We ran r²SCAN on CaAl3 (Pm-3m) (without spin polarization) and found that its bulk modulus is 61 GPa.

We ran r²SCAN on neodymium orthoborate (R-3c) and found that its density is 5.07 g/cm³ and its energy above competing phases is 60 meV/atom.

When ordered Hf0.5Zr0.5SiSe (P4/nmm) is calculated with r²SCAN, the density is 7.19 g/cm³, the energy above competing phases is 1 meV/atom, the cohesive energy is 5.56 eV/atom and the states at Fermi level is 0.08 per eV per atom.

When RuPSe (P2_1/c) is calculated with an optimally tuned hybrid with spin-orbit coupling, the calculated band gap is 1.54 eV.

When 2H-silver ferrite is calculated with spin-polarised G0W0 from HSE06, the margin from the conduction edge up to the lowest empty d level by G0W0 from HSE06 is 0.00 eV.

We ran r2SCAN+rVV10 on Tl6HgO4 (P-3m1) and found that its net moment is 0.00 μB/atom.

When LiLaPtAs2 (P4/nmm) is calculated with r²SCAN, the volume is 20.4 Å³/atom.

When MgMn2N2 (C2/m) is calculated with HSE, the calculated band gap is 0.00 eV.

When Ag2NiCoO4 (P2/m) is calculated with r²SCAN, the energy of formation is -0.90 eV/atom.

We ran r²SCAN on Ca10O(PO4)6 (P-6) and found that its electronic permittivity by r2SCAN is 2.80.

When RbPdAuCl4 (C2/m) is calculated with r²SCAN, the volume is 30.8 Å³/atom.

We ran r²SCAN on Sr2CoO2(CO3) (Ima2) and found that its density is 4.69 g/cm³, its energy above competing phases is 55 meV/atom and its cohesive energy is 5.59 eV/atom.

When cobalt metavanadate (C2/c) is calculated with r2SCAN+U (remark: the magnetic order is undecided), the largest atomic moment is 2.58 μB, the magnetisation is 0.29 T and the lead of parallel spins over the best other order is 0.0 meV per magnetic atom. In experiments on CoV2O6 (C2/m), the ordered moment is 4.77 μB (for Co, 4 K, neutron powder diffraction). In experiments on CoV2O6 (P-1), the saturation moment per atom is 0.3556 μB (single crystal, in a saturating field, magnetisation).

We ran GGA-PBE on BaSrCrRuO6 (F-43m) and found that its density is 6.40 g/cm³, its energy above competing phases is 118 meV/atom and its cohesive energy is 5.39 eV/atom.

We ran r²SCAN on LuBiF6 (Cmme) and found that its energy of formation is -3.46 eV/atom.

When LiCr2O4 (P2_1/c) is calculated with r²SCAN, the energy of formation is -2.26 eV/atom.

When KCr2Si2O8 (C2/m) is calculated with r²SCAN, the volume is 9.9 Å³/atom.

When BaPt2Cd3 (P6/mmm) (without spin polarization) is calculated with r²SCAN, the energy of formation is -0.51 eV/atom.

We ran r²SCAN on BN (P63/mmc) and found that its calculated band gap is 4.86 eV. Measurements on BN (P63/mmc) find a band gap of 6.0 eV (hexagonal (α-BN), approximate).

When 12R-Rb2LiFeF6 is calculated with r2SCAN+U, the volume is 14.2 Å³/atom. In experiments on it, the volume is 14.37 Å³/atom (diffraction).

When Ba5Ta4O15 (P-3m1) is calculated with r²SCAN, the energy of formation is -3.31 eV/atom.

When MgP2H4 (I-4m2) is calculated with G0W0 from r2SCAN, the calculated excess of the least direct gap over the band gap by G0W0, before the exciton is 0.16 eV.

We ran r²SCAN on V4Co2Ni3Si3 (Amm2) and found that its volume is 11.7 Å³/atom.

When RbVF3 (P6_3mc) is calculated with r2SCAN+U, the largest atomic moment is 2.21 μB, the magnetisation is 0.00 T and the lead of parallel spins over the best other order is -115 meV per magnetic atom.

When UPS (I4/mmm) is calculated with r2SCAN+rVV10 (remark: the magnetic order is undecided), the largest atomic moment is 2.18 μB, the magnetisation is 0.47 T, the size of the spin polarisation at Fermi level is 79 % and the lead of parallel spins over the best other order is 2 meV per magnetic atom. In experiments on UPS (P4/nmm), the saturation moment per atom is 0.3433 μB (single crystal, 20 K, vibrating-sample magnetometry). In experiments on UPS (ZrSiS type, P4/nmm), the ordered moment is 1.6 μB (for U).

When ZrCuGe2 (P4/nmm) is calculated with r2SCAN+rVV10, the net moment is 0.00 μB/atom.

We ran r²SCAN on Na3Mg2MnSe6 (C2/m) and found that its share of Se p in the states at the Fermi level is 96 %.

When Zn2SiS4 (I-42m) is calculated with r2SCAN+rVV10, the energy of formation is -0.88 eV/atom.

When Na11Pt2Au7 (Cm) is calculated with GGA-PBEsol, the density is 8.14 g/cm³ and the states at Fermi level is 0.27 per eV per atom.

We ran HSE on lead thiocyanate (C2/c) and found that its calculated band gap is 3.41 eV.

We ran r2SCAN+rVV10 on double perovskite cesium sodium indium chloride and found that its energy of formation is -2.05 eV/atom.

We ran r2SCAN+rVV10 on Rb3MnBr5 (Cmcm) and found that its volume is 32.6 Å³/atom.